Calculated properties

| Compound | Space group | Case | Theory | Result | experimental value |
|---|---|---|---|---|---|
| Bi2SbTe3 | P-3m1 | - | r2SCAN+D4 | bulk modulus 29 GPa | - |
| Nb2S3 | P21/m | (10-1) surface | r2SCAN | adsorption energy of H by r2SCAN 0.57 eV | - |
| HgCdSe2 | P-4m2 | (001) surface | r2SCAN+rVV10 | ionization energy 5.86 eV | - |
| Gd3VO6 | #36 | - | r2SCAN | largest atomic moment 6.85 μB; magnetisation 0.00 T; lead of parallel spins over the best other order -9 meV per magnetic atom | - |
| pure-silica zeolite A (SiO2) | - | - | HSE06 | calculated band gap 7.37 eV | SiO2 (amorphous): band gap = 8.8 eV (photoconductivity threshold taken as the gap) |
| NaSrHg | #129 | - | r2SCAN+rVV10 | energy of formation -0.28 eV/atom | - |
| Pt2Bi3Se | #164 | (0001) slab | r2SCAN | adsorption energy of H by r2SCAN 0.52 eV; adsorption energy of O by r2SCAN 1.44 eV; adsorption energy of H less that of O by r2SCAN -0.91 eV | - |
| chalcopyrite BeGeP2 | - | - | r2SCAN, without spin-orbit coupling, over all directions | mean electron mass 0.40 m_e | - |
| AgBiGeTe3 | #44 | neutral Ag vacancy defect | r2SCAN+rVV10 | change of the net moment by a vacancy 0.00 μB | - |
| phenacite-type Zn2GeO4 | - | - | HSE06 with spin-orbit coupling where it matters, at 300 K | density-of-states mass of the electrons in HSE06 0.33 mₑ | - |
| IrSbS | Pca21 | - | r2SCAN+rVV10 | net moment 0.00 μB/atom | - |
| BiTi7Si8O28 | #5 | - | HSE06 | volume 11.3 Å³/atom | - |
| Ti4AgZn | P4/mmm | - | RPA on RPBE's orbitals, for r2SCAN's lowest face | surface energy by the RPA 1.65 J/m² | - |
| Hg3In2Se6 | C2 | gap: HSE06, wavelength: 589, thickness: 500 | r2SCAN | calculated Kane energy of the transition across the least direct gap 2.58 eV | - |
| K2HoF5 | #62 | - | the Hubbard-I limit (on PBEsol, with multiplets scaled to measurement) | f ion's valence in the Hubbard-I limit 3; energy to bring an electron from the filled bands into the f shell, in the Hubbard-I limit 7.7 eV | - |
| dolomite-type SrSn(BO3)2 | - | (10-14) slab | the study of adsorption in HSE06+D4 (starting from r2SCAN's structures) | adsorption energy of CO by HSE06+D4 -0.32 eV | - |